compound	symmetry	case	observed	functional	remark	result
SnHfGe2O8	Pm, no. 6	fluorine at the oxygen position (F_O) (site 6 of 8), 1 in 32	-	r²SCAN	-	computed largest gap near E_F 2.106 eV; computed gap between the highest occupied and lowest unoccupied levels 0.000 eV
Al3P2As	P21, no. 4	-	-	DFT-LDA	-	computed largest gap near E_F 1.758 eV; computed gap between the highest occupied and lowest unoccupied levels 1.758 eV
orthorhombic CuGeO3	Pmma	-	optical gap = 3.5 eV (roughly, at an unstated temperature, from the absorption edge)	HISS	not the ground state	computed largest gap near E_F 4.351 eV; computed gap between the highest occupied and lowest unoccupied levels 4.351 eV; largest local magnetic moment (spin contribution) 0.800 μB
Sc2ZnSnN4	Pm	neutral Sn vacancy, 32-atom cell	-	GGA-PBEsol	doubtful	computed largest gap near E_F 0.983 eV
chalcopyrite CuInSe2	I-42d	-	band gap = 1.0 eV	sX-LDA	-	computed largest gap near E_F 0.890 eV; computed gap between the highest occupied and lowest unoccupied levels 0.890 eV
Sr3B2O6	R-3c	-	-	r2SCAN+D3(BJ)-ATM	-	computed largest gap near E_F 5.258 eV; computed gap between the highest occupied and lowest unoccupied levels 5.258 eV
InAgGeS4	I-4, no. 82	-	-	TM	-	computed largest gap near E_F 1.768 eV; computed gap between the highest occupied and lowest unoccupied levels 1.768 eV
zinc oxide	I4cm, no. 108	nickel at the zinc position (Ni_Zn), 1 in 16	undoped ZnO (phase not stated): band gap = 3.37 eV (direct, bulk, approximate)	GW (G0W0@r2SCAN)	-	computed largest gap near E_F 1.623 eV; computed gap between the highest occupied and lowest unoccupied levels 1.623 eV
La2OS2	Ibam, no. 72	neutral lanthanum self-interstitial (La_i), 30-atom cell	-	HSE	-	computed largest gap near E_F 1.740 eV; computed gap between the highest occupied and lowest unoccupied levels 0.000 eV
CaGe3S4	Pm, no. 6	sodium at the calcium position (Na_Ca), 1 in 4	-	rVV10	-	computed largest gap near E_F 0.609 eV; computed gap between the highest occupied and lowest unoccupied levels 0.000 eV
SnPbMg2S4	P2/m, no. 10	neutral magnesium vacancy (V_Mg) (site 2 of 2), 32-atom cell	-	DFT-LDA	-	computed largest gap near E_F 0.343 eV; computed gap between the highest occupied and lowest unoccupied levels 0.343 eV
zinc orthotitanate	P4322, no. 95	iron at the zinc position (Fe_Zn) (4-fold site), 1 in 8	undoped Zn2TiO4 (cubic inverse spinel, Fd-3m): optical gap = 3.56 eV (direct Tauc plot, phase assigned within multiphase powder, diffuse reflectance Tauc plot)	HSE	-	computed largest gap near E_F 2.146 eV; computed gap between the highest occupied and lowest unoccupied levels 2.146 eV; net magnetic moment of the simulation cell (spin only) 4 μB; largest local magnetic moment (spin contribution) 3.488 μB
PtSnTi2S8	P3m1, no. 156	neutral platinum-on-titanium antisite defect (Pt_Ti) (site 1 of 2), 36-atom cell	-	r2SCAN0	-	computed largest gap near E_F 1.882 eV; computed gap between the highest occupied and lowest unoccupied levels 1.882 eV
silica	C2/c, no. 15	niobium at the silicon position (Nb_Si) (site 1 of 2), 1 in 18	undoped SiO2 (phase not stated): band gap = 9.0 eV (300 K)	HSE	-	computed largest gap near E_F 4.067 eV; computed gap between the highest occupied and lowest unoccupied levels 2.731 eV; net magnetic moment of the simulation cell (spin only) 1 μB; largest local magnetic moment (spin contribution) 0.491 μB
Al5As3Se3	Pm, no. 6	-	-	DD-r2SCANH	-	computed largest gap near E_F 2.366 eV; computed gap between the highest occupied and lowest unoccupied levels 2.366 eV
KH8N3	C2221, no. 20	oxygen at the nitrogen position (O_N) (3-fold site), 1 in 18	-	HSE	-	computed largest gap near E_F 3.122 eV; computed gap between the highest occupied and lowest unoccupied levels 0.000 eV